Computed values

GGA-PBE run on scandium indium boride ScIn3B3 [#160] finished: density of states within about 0.2 eV of the Fermi energy = 0.396 states/eV per atom
GGA-PBEsol run on CsCl-type ruthenium aluminide, -3% biaxial strain in the (001) plane (remark: without LO-TO splitting) finished: highest phonon wavenumber at q = 0 (without LO–TO splitting) = 350 cm⁻¹
r²SCAN run on MgCu2-type Al2Sc, at 3 GPa finished: density of states within about 0.2 eV of the Fermi energy = 0.546 states/eV per atom
r²SCAN run on lithium silver iridium oxide LiAg3Ir2O6 [#12], -2% uniaxial strain along [010] finished: density of states within about 0.4 eV of the Fermi energy = 0.386 states/eV per atom, degree of spin polarisation around E_F = -67.37 %, largest atomic spin magnetic moment = 0.622 μ_B
PET-MAD-S 1.6+D3(BJ) (machine-learned potential) run on ordered W0.75Mo0.25S2 [#44], -4.5% uniaxial strain along [100] finished: energy relative to the unstrained structure = 29.42 meV per atom, uniaxial stress σ (positive in tension) = -11.89 GPa
PBE+D3(BJ) run on niobium molybdenum sulfide Nb3MoS8 [#160] (remark: doubtful) finished: density of states within about 0.4 eV of the Fermi energy = 0.567 states/eV per atom
PET-OMat-S (machine-learned potential) run on SnPb2S2Te [#71], -4.5% biaxial strain in the (001) plane finished: energy relative to the unstrained structure = 28.98 meV per atom, direction-averaged in-plane stress σ_ip (positive for tension) = -3.654 GPa
HSE06@PBE run on SiSe2 [P6222] finished: theoretical bandgap = 1.78 eV [lab value: SiSe2 (phase not stated): band gap 2.4 eV]
GGA-PBEsol run on niobium carbide [#225], on the lattice of HfC finished: elastic stiffness constant C44 = 150.9 GPa, ν (Hill average) = 0.184, longitudinal wave speed c_L in a polycrystal = 7.635 km/s, polycrystalline transverse sound velocity = 4.752 km/s, Θ_D (elastic) = 677.2 K [lab value: unstrained NbC (Fm-3m): Debye temperature 742 K (from elastic constants, per gram-atom basis, average or preferred value); unstrained NbC (fcc, Fm-3m): Poisson's ratio 0.21; unstrained NbC (rock salt, Fm-3m): C44 150 GPa (single crystal)]
r²SCAN run on CoAl [Pm-3m], on the lattice of RuAl finished: mean nearest-neighbour distance = 2.583 angstrom, mean bond length between the Co site and its 8 nearest neighbours = 2.583 angstrom
r²SCAN run on lead titanium tin oxide PbTi2SnO6 [#99], +0.75% biaxial strain in the (110) plane finished: cell parameter a = 5.419 angstrom, length of lattice vector c = 4.571 angstrom, theoretical density = 6.403 g/cm3, mean nearest-neighbour distance = 1.969 angstrom, minimum distance from Ti to its nearest neighbors = 1.731 angstrom, longest Ti–X distance (X = first-shell neighbor) = 1.731 angstrom
SevenNet-l3i5+D3(BJ) (machine-learned potential) run on barium strontium titanium oxide Ba2SrTi3O9 [#25], -1.2% uniaxial strain along [001] finished: energy relative to the unstrained structure = 0.592 meV per atom, uniaxial stress σ (positive in tension) = -1.324 GPa
GGA-PBEsol run on B2 RuTi [#221], at 2.5 GPa finished: density of states within about 0.2 eV of the Fermi energy = 0.253 states/eV per atom, average electron speed at the Fermi level = 7.445 10⁵ m/s, m.p. = 2640 K [lab value: RuTi (CsCl type, Pm-3m) at ambient pressure: melting point 2130 °C (congruent, assessed from thermal analysis)]
DFT-LDA run on LaSb2As3 [#187], -0.75% biaxial strain in the (10-10) plane finished: cell volume per atom = 25.1 Å3/atom
GGA-PBE run on AlB2-type yttrium disilicide finished: cell volume per atom = 19.1 Å3/atom [lab value: volume 17.53 Å³/atom (diffraction)]
PBE+U run on Cs4Co2O5 [C2/c] finished: largest atomic spin magnetic moment = 2.880 μ_B
r²SCAN run on hexagonal potassium antimonide finished: cell parameter a = 6.076 angstrom, length of lattice vector c = 10.77 angstrom, theoretical density = 2.305 g/cm3, mean nearest-neighbour distance = 3.546 angstrom [lab value: a = 6.025, c = 10.693 Å (Na3As type), density 2.35 g/cm³ (hexagonal, calculated density)]
GGA-PBEsol run on Na2ZrMoO6 [R3] finished: lowest optical-branch frequency at the BZ center (negative for an imaginary mode) = 79.06 cm⁻¹
GGA-PBE run on L10 PtZn [#123] finished: theoretical density = 14.79 g/cm3, mean nearest-neighbour distance = 2.695 angstrom, cell parameter a = 2.876 angstrom, length of lattice vector c = 3.537 angstrom, mean bond length between the Zn site and its 12 nearest neighbours = 2.755 angstrom [lab value: a = 2.864, c = 3.51 Å (diffraction)]
GGA-PBE run on Zr3Si3N8 [P-6] finished: heat of formation = -1.09 eV per atom
PBE+D3 run on rhombohedral aluminum carbide [#166], +1.6% biaxial strain in the (0001) plane finished: theoretical lowest direct bandgap = 2.039 eV
GGA-PBEsol run on tetragonal Ba122, +2% biaxial strain in the (001) plane finished: density of states within about 0.2 eV of the Fermi energy = 0.533 states/eV per atom, energy relative to the unstrained structure = 5.931 meV per atom, direction-averaged in-plane stress σ_ip (positive for tension) = 2.632 GPa
DFT-LDA run on lead tin titanium oxide Pb2SnTiO6 [#99], at 12 GPa finished: cell volume per atom = 12.0 Å3/atom
GGA-PBEsol run on D022 niobium trialuminide, +1.2% uniaxial strain along [001] (remark: without LO-TO splitting) finished: highest phonon wavenumber at q = 0 (without LO–TO splitting) = 361 cm⁻¹